DFT results

formula & symmetry & case & method & result & lab value \\
\hline
Ca3SiO & No. 74 & -1% uniaxial strain parallel to [100] & MACE-MPA-0+D3(BJ) (machine-learned potential) & cell volume per atom 20.6 Å^3/atom & unstrained Ca3SiO (Pnma): volume = 20.98 Å³/atom (diffraction) \\
Ga5N4P & No. 160 & - & DFT (r2SCAN) & lattice parameter a 3.305 Å; unit-cell parameter c 41.14 Å; density 5.578 g/cm³; average distance from each atom to its closest neighbor 1.984 Å & - \\